DFT-HSE06 run on silica in C2/m, As substitutional on O (site 8 of 8), 1 of 24 replaced finished: theoretical largest energy gap near the Fermi level = 2.653 eV, theoretical highest occupied to lowest unoccupied eigenvalue gap = 2.653 eV, total spin moment ms of the cell = 1 μB, highest spin moment of any atom = 0.414 μB [experiment: undoped SiO2 (quartz, P3121): band gap 9.0 eV (approximate)]
DFT-HSE06 run on Bi1 S4 Sc1 Tl2 in P2/m, neutral Tl vacancy (site 1 of 2), 32-atom simulation cell finished: theoretical largest energy gap near the Fermi level = 1.258 eV, theoretical highest occupied to lowest unoccupied eigenvalue gap = 0.000 eV
r2SCAN+rVV10 run on Mg2 S5 Te1 Zn4 in P3, Al substitutional on Mg (4-fold site), 1 of 6 replaced finished: theoretical largest energy gap near the Fermi level = 2.723 eV, theoretical highest occupied to lowest unoccupied eigenvalue gap = 0.000 eV
HSE12s run on Ag1 Ba1 In1 P2 in C2/m, neutral In vacancy, 30-atom simulation cell finished: theoretical largest energy gap near the Fermi level = 0.532 eV, total spin moment ms of the cell = 1 μB, highest spin moment of any atom = 0.160 μB
DFT-HSE06 run on ordered Cs0.5Rb1.5CuAs in Pm finished: theoretical largest energy gap near the Fermi level = 1.559 eV, theoretical highest occupied to lowest unoccupied eigenvalue gap = 1.559 eV
DFT-HSE06 run on As4 Ga6 In1 P3 in P1, neutral As vacancy (site 1 of 4), 28-atom simulation cell finished: theoretical largest energy gap near the Fermi level = 0.522 eV, theoretical highest occupied to lowest unoccupied eigenvalue gap = 0.000 eV
HISS run on Cd3 Cs1 Li1 O4 in Cm, neutral Cd vacancy (site 1 of 3), 27-atom simulation cell (remark: doubtful: the result may owe much to the strain of another method's geometry) finished: theoretical largest energy gap near the Fermi level = 1.524 eV, theoretical highest occupied to lowest unoccupied eigenvalue gap = 1.524 eV
DFT-HSE06 run on O6 Ru2 Sr1 in P-31m, Os substitutional on Ru, 1 of 6 replaced finished: theoretical largest energy gap near the Fermi level = 1.736 eV, theoretical highest occupied to lowest unoccupied eigenvalue gap = 1.736 eV, total spin moment ms of the cell = 0.000 μB, highest spin moment of any atom = 1.743 μB [experiment: undoped O6 Ru2 Sr1 (P-31m): band gap 0.4 eV (single crystal, 10 K, Ru L3 RIXS)]
DFT-HSE06 run on Mg2 O4 Pd1 in Cmmm, S substitutional on O (4-fold site), S doping level: 12.5% finished: theoretical largest energy gap near the Fermi level = 2.405 eV, theoretical highest occupied to lowest unoccupied eigenvalue gap = 2.405 eV
DFT-HSE06 run on ordered In0.4Al0.6P in Cm, Ga substitutional on Al (site 2 of 3), 1 of 9 replaced finished: theoretical largest energy gap near the Fermi level = 2.236 eV, theoretical highest occupied to lowest unoccupied eigenvalue gap = 2.236 eV
DFT-HSE06 run on O4 V2 Zn1 in R3m, neutral O vacancy (site 2 of 4), 28-atom simulation cell (remark: doubtful) finished: theoretical largest energy gap near the Fermi level = 1.526 eV
MN12-L run on Zn3SSeTe in Pm, neutral Se vacancy (site 1 of 2), 24-atom cell finished: theoretical largest energy gap near the Fermi level = 0.920 eV, theoretical highest occupied to lowest unoccupied eigenvalue gap = 0.920 eV
DFT-PBEsol run on F6 Sn1 Sr1 in R-3 finished: theoretical largest energy gap near the Fermi level = 5.706 eV, theoretical highest occupied to lowest unoccupied eigenvalue gap = 5.706 eV
r2SCAN+rVV10 run on Bi2 Ca1 O6 Zr1 in R3 finished: theoretical largest energy gap near the Fermi level = 3.551 eV, theoretical highest occupied to lowest unoccupied eigenvalue gap = 3.551 eV
DFT-HSE06 run on Bi1 Lu1 O6 Sr2 in R-3, W substitutional on Bi, 1 of 4 replaced finished: theoretical largest energy gap near the Fermi level = 3.104 eV, theoretical highest occupied to lowest unoccupied eigenvalue gap = 0.000 eV
DFT-HSE06 run on α-cesium antimony chloride in P-3m1, Hg substitutional on Sb, 1 of 4 replaced finished: theoretical largest energy gap near the Fermi level = 2.315 eV [experiment: undoped Cs3Sb2Cl9 (P-3m1): optical gap 2.86 eV (295 K, UV-vis absorption)]
DFT-HSE06 run on Cr1 Cs1 Te2 in R3m, neutral Cs vacancy, 28-atom simulation cell finished: theoretical largest energy gap near the Fermi level = 0.779 eV, theoretical highest occupied to lowest unoccupied eigenvalue gap = 0.000 eV, total spin moment ms of the cell = 20 μB, highest spin moment of any atom = 3.467 μB
DFT-HSE06 run on Ca3 O1 Si1 in Imma finished: theoretical largest energy gap near the Fermi level = 0.577 eV, theoretical highest occupied to lowest unoccupied eigenvalue gap = 0.577 eV [experiment: band gap 0.87 eV (powder, diffuse reflectance)]
DFT-PBEsol run on MgY2HfO6 in R3, S substituting for O (site 1 of 2), 1 in 24 finished: theoretical largest energy gap near the Fermi level = 4.066 eV, theoretical highest occupied to lowest unoccupied eigenvalue gap = 4.066 eV
DFT-HSE06 run on barium nickelate in P63mc, Se substitutional on Ni, 1 of 6 replaced finished: theoretical largest energy gap near the Fermi level = 2.284 eV, theoretical highest occupied to lowest unoccupied eigenvalue gap = 2.284 eV, total spin moment ms of the cell = 2 μB, highest spin moment of any atom = 1.664 μB
DFT-PBEsol run on Cd1 Se7 Zn6 in R3m, neutral Se vacancy (site 4 of 7), 42-atom simulation cell finished: theoretical largest energy gap near the Fermi level = 1.111 eV, theoretical highest occupied to lowest unoccupied eigenvalue gap = 1.111 eV
DFT-HSE06 run on ordered Sn0.1Ge0.3Si0.6 in I-4m2, Ga substitutional on Si (next to 2 Ge and 2 Si), 1 of 30 replaced finished: theoretical largest energy gap near the Fermi level = 0.634 eV, theoretical highest occupied to lowest unoccupied eigenvalue gap = 0.000 eV
r2SCAN+SOC run on CrSeI in P21/m, S substituting for Se, 1 in 8 finished: theoretical largest energy gap near the Fermi level = 0.781 eV, theoretical highest occupied to lowest unoccupied eigenvalue gap = 0.781 eV
HISS run on R-phase bismuth ferrite finished: theoretical largest energy gap near the Fermi level = 4.148 eV, theoretical highest occupied to lowest unoccupied eigenvalue gap = 4.148 eV, highest spin moment of any atom = 4.145 μB [experiment: ordered moment 3.9 μB (for Fe, give or take 0.2, including the spin that spreads onto neighbouring oxygen, at 5 K, by inelastic neutron scattering, on a single crystal)]